Compound, Space group, System, measured, Method, Remark, Result
ScCu2N2Cl, P-6m2, -, -, PBEsol, -, unit-cell parameter a 3.173 angstrom; lattice parameter c 8.642 angstrom
Ba3CaF4Cl4, I4mm, -, -, r2SCAN, -, unit-cell parameter a 6.089 angstrom; lattice parameter c 14.35 angstrom
TeSe5, P1, -, -, PBE, doubtful, unit-cell parameter a 4.460 angstrom
β-cristobalite silicon dioxide, I-42d, "Ag atom occupying a Si lattice site, 1 in 8", -, PBE, -, unit-cell parameter a 5.049 angstrom; lattice parameter c 7.669 angstrom; avg. dopant–NN distance (4 neighbors) 2.030 angstrom; change in average atomic volume 4.112 %
Sn3GeSe8, C2/m, -, -, PBE+D3(BJ), -, unit-cell parameter a 24.76 angstrom; unit-cell parameter b 3.788 angstrom; lattice parameter c 6.561 angstrom
CdPb, P-6m2, -, -, PBEsol, -, unit-cell parameter a 3.380 angstrom; lattice parameter c 5.277 angstrom; volumetric mass density 10.17 g/cm3; mean nearest-neighbour distance 3.282 angstrom; minimum atomic pair distance r_min 3.282 angstrom
Hf9Zr, P-6m2, -, -, PBEsol, -, unit-cell parameter a 3.167 angstrom; lattice parameter c 25.07 angstrom
HfNbS4, P2/m, -, -, PBE+D3(BJ), -, unit-cell parameter a 5.722 angstrom; unit-cell parameter b 3.443 angstrom; lattice parameter c 6.001 angstrom; volumetric mass density 5.613 g/cm3; mean nearest-neighbour distance 2.486 angstrom; cell angle beta (conventional cell) 90.18 °
GaAlPSb, P3m1, "Pb atom occupying a Ga lattice site, 1 in 9", -, PBE, -, unit-cell parameter a 4.155 angstrom; lattice parameter c 6.867 angstrom; avg. dopant–NN distance (4 neighbors) 2.817 angstrom; change in average atomic volume 2.266 %
Bi2Te2Se, -, two-dimensional crystal, -, PBE, -, unit-cell parameter a 4.334 angstrom; mean nearest-neighbour distance 3.076 angstrom; thickness between the outermost atoms 7.282 angstrom; mean separation ⟨d⟩ between selenium and its 6 closest neighbors 3.126 angstrom
TaW2Si6, Fmmm, -, -, PBE, -, unit-cell parameter a 4.599 angstrom; unit-cell parameter b 7.976 angstrom; lattice parameter c 13.79 angstrom; volumetric mass density 9.414 g/cm3; mean nearest-neighbour distance 2.639 angstrom; minimum atomic pair distance r_min 2.632 angstrom
Si5C4Sn, P1, -, -, PBE, -, unit-cell parameter a 3.297 angstrom; unit-cell parameter b 4.746 angstrom; lattice parameter c 8.945 angstrom; volumetric mass density 3.844 g/cm3; mean nearest-neighbour distance 1.876 angstrom; mean separation ⟨d⟩ between tin and its 3 closest neighbors 2.184 angstrom
GeSiCSn, P3m1, "As atom occupying a Sn lattice site, 1 in 9", -, PBEsol, -, unit-cell parameter a 3.702 angstrom; lattice parameter c 6.143 angstrom; avg. dopant–NN distance (3 neighbors) 2.165 angstrom; change in average atomic volume -0.640 %
lutetium trifluoride, P-3m1, -, LuF3 (Pnma): density 8.44 g/cm³, PBEsol, -, unit-cell parameter a 3.863 angstrom; lattice parameter c 4.267 angstrom; volumetric mass density 6.986 g/cm3; mean nearest-neighbour distance 2.206 angstrom; minimum atomic pair distance r_min 2.134 angstrom
lithium cuprate, Immm, -, "a = 2.841, b = 3.632, c = 9.324 Å (diffraction, on the paper's own axes)", PBE, -, unit-cell parameter a 2.905 angstrom; unit-cell parameter b 3.721 angstrom; lattice parameter c 9.325 angstrom
BiSb3Se6, -, "Ti atom occupying a Sb lattice site (site 1 of 3) in a sheet, 1 in 6", -, r2SCAN, -, unit-cell parameter a 4.055 angstrom; unit-cell parameter b 7.001 angstrom; thickness between the outermost atoms 6.956 angstrom; avg. dopant–NN distance (6 neighbors) 2.686 angstrom; relative variation of the area per atom -1.365 %
Si, P-1, "B substituting for Si (site 2 of 4), 1 in 32", -, PBE, -, unit-cell parameter a 3.839 angstrom; unit-cell parameter b 6.291 angstrom; lattice parameter c 7.143 angstrom; avg. dopant–NN distance (4 neighbors) 2.100 angstrom; change in average atomic volume -3.205 %
15R-zinc sulphide, R3m, -, "a = 3.82, c = 46.8 Å (15R, hexagonal axes); ZnS (phase not stated): density 4.1 g/cm³ (Ag-activated, small amount)", PBE, -, unit-cell parameter a 3.846 angstrom; lattice parameter c 47.18 angstrom; volumetric mass density 4.016 g/cm3; mean nearest-neighbour distance 2.356 angstrom; minimum atomic pair distance r_min 2.355 angstrom
NbMoS4, P-6m2, under +3% of biaxial strain in the (0001) plane, -, PBE+D3(BJ), -, unit-cell parameter a 3.323 angstrom; lattice parameter c 11.89 angstrom
Cu2TlSe2, I4/mmm, "S substituting for Se, 10% S", -, r2SCAN, -, unit-cell parameter a 3.845 angstrom; lattice parameter c 14.26 angstrom; avg. dopant–NN distance (4 neighbors) 2.322 angstrom; change in average atomic volume -0.939 %
Ti2Sn3S10, C2/m, -, -, PBE+D3(BJ), -, unit-cell parameter a 21.54 angstrom; unit-cell parameter b 3.558 angstrom; lattice parameter c 8.526 angstrom; volumetric mass density 4.086 g/cm3; mean nearest-neighbour distance 2.470 angstrom; cell angle beta (conventional cell) 106.1 °
M'-type yttrium tantalate, -, "Nb atom occupying a Ta lattice site, 1 in 4", -, PBEsol, -, unit-cell parameter a 5.102 angstrom; unit-cell parameter b 5.414 angstrom; lattice parameter c 5.285 angstrom; avg. dopant–NN distance (6 neighbors) 2.021 angstrom; change in average atomic volume -0.195 %
HfSnS4, P3m1, -, -, PBE+D3(BJ), -, unit-cell parameter a 3.632 angstrom; lattice parameter c 11.68 angstrom
LiCo6P4, P-6m2, "Te atom occupying a P lattice site (9-fold site), 25% Te", -, r2SCAN, -, unit-cell parameter a 6.803 angstrom; avg. dopant–NN distance (9 neighbors) 2.456 angstrom; change in average atomic volume 10.65 %